{"compound": "Be₃Cd₂Se₃Te₃Zn", "space_group": "No. 157", "system": "(101̄0) face, 18.3 Å thick layer", "method": "revTPSS", "remark": "doubtful: it includes the strain energy of another functional's geometry", "surface formation energy [J/m^2]": 0.26}
{"compound": "Ta3Mo4Cr", "space_group": "P4/mmm", "method": "HSEsol", "calculated band gap [eV]": 0.00}
{"compound": "Hf₄STe₉Zr", "system": "ultrathin sheet", "method": "rev-vdW-DF2", "calculated HOMO-LUMO gap [eV]": 0.000}
{"compound": "B₃IrNb", "space_group": "No. 63", "system": "(001) face, 6.3 Å thick layer", "method": "DFT (PBEsol)", "surface formation energy [J/m^2]": 2.89}
{"compound": "IrSi", "space_group": "No. 14", "system": "(100) face, 8.4 Å thick layer", "method": "optPBE-vdW", "WF [eV]": 5.13, "expt.": "IrSi (Pnma): work function = 5.08 eV (photoemission in UHV)"}
{"compound": "CaLaRh4In2", "space_group": "P-6m2", "system": "(11-20) surface, 9.1 Å film", "method": "DFT (PBEsol)", "electronic DOS in a window of about ±0.2 eV centered on the Fermi energy [states/eV per atom]": 0.850}
{"compound": "HgPSb", "space_group": "No. 156", "system": "(112̄0) face, 9.6 Å thick layer", "method": "r2SCAN meta-GGA", "calculated band gap [eV]": 1.03}
{"compound": "AsO₈VY₂", "space_group": "No. 119", "system": "neutral interstitial O (Oᵢ), 36 atoms per supercell", "method": "DD-r²SCANH", "calculated largest gap near EF [eV]": 5.654, "calculated HOMO-LUMO gap [eV]": 5.654}
{"compound": "Cu₄PtTa", "space_group": "No. 216", "method": "EAM (force field)", "bulk modulus [GPa]": 183}
{"compound": "ZrW2O8", "space_group": "P-3m1", "system": "sheet, 1 layer", "method": "HSE12s+SOC", "E_vac − E_CBM [eV]": 5.32}
{"compound": "Ta3NbIr8", "space_group": "P1", "method": "DFT (PBEsol)", "E_form [eV per atom]": -0.58}
{"compound": "Mo₂Ta₃W₄", "space_group": "No. 164", "system": "(0001) face, 16.5 Å thick layer", "method": "r2SCAN meta-GGA", "WF [eV]": 3.69}
{"compound": "ThSi2-type Si₂Y", "system": "Ti replacing Y (Ti(Y)), 1/10 substitution", "method": "r²SCAN-L", "electronic DOS in a window of about ±0.4 eV centered on the Fermi energy [states/eV per atom]": 0.458}
{"compound": "MgNiO₂", "space_group": "No. 47", "system": "Fe replacing Ni (Fe(Ni)), 1/8 substitution", "method": "r²SCAN+rVV10", "total spin magnetic moment of the cell [μ_B]": 2, "largest local magnetic moment (spin contribution) [μ_B]": 3.405}
{"compound": "Ge₃Mo₂Si₅V₂", "space_group": "No. 38", "system": "Hf replacing vanadium (Hf(V)) (next to 3 Ge and 7 Si), 1/6 substitution", "method": "PET-OMat-S (machine-learned potential)", "ΔE_sub [eV]": 0.43}
{"compound": "MAX-phase CGaV₂", "system": "Sb replacing Ga (Sb(Ga)), 1/8 substitution", "method": "DFT-LDA", "remark": "doubtful: it includes the strain energy of another functional's geometry", "ΔE_sub [eV]": 0.79}